Calculated properties

Q: What does r2SCAN give for LaLi (Pm-3m)?
A: The density of states within about 0.2 eV of the Fermi level is 1.506 states/eV per atom and the mean Fermi velocity is 3.532 10⁵ m/s.

Q: What does optB88-vdW give for CaPb₅SnGeO₂ (Amm2)?
A: The volume is 25.3 Å³ per atom.

Task: estimate the PBE result for ordered TiSe₀.₅S₀.₅ (Imm2) (+0.75% (100) biaxial strain).
Answer: volume 16.2 Å³ per atom

Task: estimate the PET-MAD-S 1.6 (machine-learned potential) result for ε-AuSn₂ (-1.5% (001) biaxial strain).
Answer: volume 25.1 Å³ per atom
Experimentally, unstrained AuSn2 (Pbca) has a volume of 23.88 Å³/atom (diffraction).

Task: estimate the r²SCAN+rVV10 result for AgCuSn (P3m1) (lattice parameters set to AgCuAl values).
Answer: calculated band gap 0.00 eV

Task: estimate the r2SCAN result for Ta₃V₃GaGe (R3) (+1.5% (10-10) biaxial strain).
Answer: calculated band gap 0.00 eV

Q: What does MACE-MPA-0 (machine-learned potential) give for MgCd2S2Se (P3m1)?
A: The elastic constant C44 is 13.31 GPa, the Poisson's ratio (Hill average) is 0.359, the longitudinal speed of sound in a polycrystal is 4.096 km/s, the transverse speed of sound in a polycrystal is 1.919 km/s and the elastic Debye temperature is 215.5 K.

Task: estimate the SevenNet-0 (machine-learned potential) result for Sc₂GaAlO₆ (P-6m2) (-2.4% (11-20) biaxial strain).
Answer: volume 10.7 Å³ per atom

Q: What does PBEsol give for InGaAl2O6 (R3) (+1.5% uniaxial strain along [11-20])?
A: The volume is 9.8 Å³ per atom.

Q: What does SevenNet-l3i5 (machine-learned potential) give for CoNiAu₂Sn₄ (C2/m) (ε_biax = -4.5% in the (001) plane, all other strains zero)?
A: The energy relative to the unstrained cell is 58.02 meV/atom and the mean in-plane stress, positive in tension is -11.54 GPa.

Q: What does PBEsol give for cubic hafnium oxide?
A: The Poisson's ratio (Hill average) is 0.307, the longitudinal speed of sound in a polycrystal is 6.261 km/s, the transverse speed of sound in a polycrystal is 3.304 km/s and the elastic Debye temperature is 501.6 K.
Measurements on HfO2 (P21/c) find a Debye temperature of 484 K (polycrystal, from elastic constants, from sonic-resonance elastic moduli). Measurements on HfO2 (phase not stated) find a Poisson's ratio of 0.25 (bulk value).

Q: What does PBEsol give for ScY₂Al₃N₆ (P3m1)?
A: The hole mass (harmonic mean over directions) is 3.142 m_e.